DFT results

Crystal  Symmetry  System  Method  Remark  Result  expt.
monoclinic CuGaSSe  Cc  (100)-plane biaxial strain: +1.2%  RPBE  -  mean electron mass 0.08 m_e  -
monoclinic WO₃  P2₁/c  -1.6% [001] uniaxial strain  PBE  doubtful: the cells may differ in a second way, such as a distortion that only some of them made, so their differences needn't come from the stated change  volume 14.3 Å³/atom  unstrained WO3 (P21/c): volume 13.22 Å³/atom (diffraction)